compound  space group  case  observed  functional  remark  result
Ag3Ge  P-6m2  (11-20) surface, 7.2 Å film  -  PBE  doubtful: it includes the strain energy of another functional's geometry  surface energy per unit area 0.86 J/m^2
L12 Pd3Fe  -  (111)-oriented surface, 4.4 Å film  -  PBE  -  net magnetization 1.03 μB/atom
In2BP2As  I-4m2  (100)-oriented surface, 3.8 Å film  -  PET-MAD-S 1.6 (machine-learned potential)  -  surface energy per unit area 0.41 J/m^2
ordered InSe0.5S0.5  R3m  ultrathin sheet, 3 layers  -  rVV10  -  computed energy gap 0.80 eV
Si2CGe  P3m1  neutral vacancy on the silicon sublattice (4-fold site), 36-atom cell  -  PBEsol  -  average DOS within approximately ±0.4 eV of the Fermi level 0.175 states/eV per atom
TiGeSi2O8  C2  -  -  r²SCAN  -  directional harmonic mean hole mass ⟨1/mh*⟩⁻¹ 2.582 m_0; Γ-point frequency of the computational cell's topmost phonon branch 1120 cm-1
Ti3GeO8  Cm  neutral vacancy on the oxygen sublattice (site 6 of 8), 36-atom cell, from the pure elements  -  optB88-vdW  doubtful: it includes the strain energy of another functional's geometry  E_f 5.22 eV
ZrPtGe  F-43m  -  ZrPtGe (Pnma): volume 16.91 Å³/atom (295 K, diffraction)  SevenNet-0 (machine-learned potential)  -  cell volume per atom 20.0 Å³/atom
tantalum(V) oxide  C2/m  nitrogen dopant on an oxygen site (site 2 of 3), 1 in 20  -  SCAN  -  total spin moment per cell 1 μB; largest on-site spin moment 0.571 μB
gallium(II) telluride  -  ultrathin sheet  -  PW91  -  E_vac − E_CBM 3.93 eV
ordered Sn0.5Ge0.5  P63mc  -  -  PET-OMat-S (machine-learned potential)  -  cell volume per atom 30.1 Å³/atom
ZrCuSiAs  P4/nmm  germanium dopant on a silicon site, under +2% of biaxial strain in the (001) plane (on the ordered crystal's own axes), 25% Ge  -  PBE  -  average DOS within approximately ±0.4 eV of the Fermi level 0.209 states/eV per atom
Cd3SSe2  Cm  neutral vacancy on the cadmium sublattice (site 1 of 6), 36-atom cell  -  HSE06  doubtful  total spin moment per cell 2 μB
face-centered cubic elemental silver  -  -  bulk modulus 100 GPa (approximate value)  MACE-MPA-0 (machine-learned potential)  -  bulk modulus 82 GPa
Ge2SSe  P21/m  sheet, 1 layer  -  PBEsol  -  E_vac − E_CBM 3.45 eV
Sc5AlN6  C2/m  indium dopant on a scandium site (site 1 of 3), 1 in 10  -  AM05  doubtful: it includes the strain energy of another functional's geometry  energy of substitution 4.98 eV